Simulation summary

triclinic Sc5SeS5 (space group P-1) by HSE => density of states within about 0.4 eV of the Fermi energy 0.303 states/eV per atom
orthorhombic InS (space group Pnnm), Re-on-In substitution, substitution level 1/16 by GGA-PBEsol => ΔE_sub 2.34 eV
BiRhF6 (space group R-3), Sb substituting for Bi, 1 in 4 by r2SCAN+D3(BJ) => ΔE_sub 0.87 eV
cubic Ti6ZnBi (space group Pm-3), Pb-on-Bi substitution, substitution level 1/4 by GGA-PBEsol => ΔE_sub 0.18 eV
orthorhombic Ga3AlP3As (space group Pmm2), neutral missing Ga atom (site 2 of 3), calculated in a cell of 32 atoms by HSE (remark: doubtful: the moment doesn't fit the electron count, so bands are partly filled on this k-mesh) => computed maximum bandgap in the neighbourhood of the Fermi energy 1.142 eV, computed HOMO-LUMO energy gap ΔE_HL 0.000 eV, net μ_spin per cell 2 Bohr magnetons, largest single-site spin moment (m_max) 0.412 Bohr magnetons
Sr2SnO4 (space group Cmce), Sc substituting for Sn, 25% Sc by HSE => computed maximum bandgap in the neighbourhood of the Fermi energy 4.224 eV, net μ_spin per cell 1 Bohr magnetons, largest single-site spin moment (m_max) 0.395 Bohr magnetons [experiment: undoped Sr2SnO4 (Cmce): optical gap = 4.6 eV (roughly, at an unstated temperature, by optical absorption)]
CsSiTe3 (space group Cc), neutral Si vacancy (site 1 of 2), 40-atom cell by r²SCAN => computed maximum bandgap in the neighbourhood of the Fermi energy 1.283 eV, computed HOMO-LUMO energy gap ΔE_HL 1.283 eV
InGaSe2 (space group Pmma), sheet, 2 layers by r2SCAN+D3(BJ) => cleavage energy E_cl 0.26 J/m2